First-principles data

PET-OMAD-S (machine-learned potential) gives HfV2SiC4 [#156] a cell volume per atom of 11.9 Å³ per atom.
GFN1-xTB (tight binding) gives Ag2ZnCl4 [C2] a cell volume per atom of 27.4 Å³ per atom.
r2SCAN+rVV10 gives NbPt2Se4Te2 [#8] a cell volume per atom of 23.8 Å³ per atom.
PBEsol predicts that SrTi3O7 (strontium titanium oxide) [#11] (ε_[100] = +1%, uniaxial) has a cell volume per atom of 12.1 Å³ per atom.
Experimentally, LiO (P63/mmc) has a volume of 8.47 Å³/atom (diffraction). PBEsol+D3(BJ) gives Föppl-structure LiO a cell volume per atom of 7.9 Å³ per atom.